## orthorhombic Mg2ZnSeS2 in #36, 600 K
r2SCAN meta-GGA results
κ_lat: 5.3 W/m-K
isotopically pure lattice thermal conductivity: 5.3 W/m-K
polycrystalline lattice thermal conductivity (100 nm grain size): 3.2 W/m-K
lattice component of thermal diffusivity: 3.0 mm²/s
isochoric heat capacity per unit volume: 1.77 MJ/(m³ K)
mode-heat-capacity-weighted average anharmonic linewidth as a percentage of frequency: 2.5

## corundum-type Co4Nb2O9
r2SCAN+U results
remark: without LO-TO splitting
highest Γ-point phonon frequency: 780 cm-1
lab value: highest zone-centre phonon = 781 cm⁻¹ (polycrystal, 295 K, Raman)

## orthorhombic ordered Hg0.25Zn0.75S in #31
r2SCAN meta-GGA results
remark: signs depend on the cell's orientation
ionic contribution to the electro-optic coefficient r33: -1.60 pm/V
ionic contribution to the electro-optic coefficient r13: 1.09 pm/V
ionic contribution to the electro-optic coefficient r51: 0.92 pm/V
ionic contribution to the electro-optic coefficient r23: 0.94 pm/V
ionic contribution to the electro-optic coefficient r42: 0.83 pm/V

## Sr2CaRhO6 in P21/c
r2SCAN meta-GGA results
average on-site harmonic force constant for strontium: 94 N/m
average on-site harmonic force constant for calcium: 169 N/m
average on-site harmonic force constant for rhodium: 603 N/m
average on-site harmonic force constant for oxygen: 165 N/m

## EuMg2Sb2 in P-3m1
r2SCAN+rVV10 results
remark: may be too low, without LO-TO splitting
frequency of the highest phonon mode: 276 cm-1

## triclinic Y3SbO7 in #2, 300 K
r2SCAN meta-GGA results
phonon thermal conductivity along the a axis: 4.7 W/m-K
κph ∥ b: 3.9 W/m-K
c-axis lattice thermal conductivity: 4.9 W/m-K

## orthorhombic Na2ZnGe in #63
r2SCAN+SOC results
remark: The undoped crystal's own electrons and holes change the coefficient by 10 μV/K or more up to 10²⁰ per cm³ at 300 K, up to 10²⁰ at 600 K and up to 10²⁰ at 900 K, and the second set's often at heavier doping and lower temperature too. Those values, of which some even have their sign reversed, hang on the overlap, and on giving electrons and holes the same relaxation time. r2SCAN can close a real gap. HSE06 gives these bands no gap
undoped electrical conductivity over relaxation time along the a axis at 300 K: 11 ×10¹⁸ per Ω m s
undoped electrical conductivity over relaxation time along the a axis at 600 K: 13 ×10¹⁸ per Ω m s
undoped electrical conductivity over relaxation time along the a axis at 900 K: 15 ×10¹⁸ per Ω m s
undoped electrical conductivity over relaxation time along the b axis at 300 K: 3.7 ×10¹⁸ per Ω m s
undoped electrical conductivity over relaxation time along the b axis at 600 K: 4.3 ×10¹⁸ per Ω m s
undoped electrical conductivity over relaxation time along the b axis at 900 K: 5.4 ×10¹⁸ per Ω m s

## orthorhombic V2B3 in #63, XPS V 2p signal, reference: vanadium, in space group 229
r2SCAN meta-GGA results
binding energy below the Fermi energy: 513.09 eV
core-level shift (CLS): 0.99 eV
core-level binding energy shift due to initial-state effects: 0.95 eV
relaxation contribution to the binding energy shift: 0.03 eV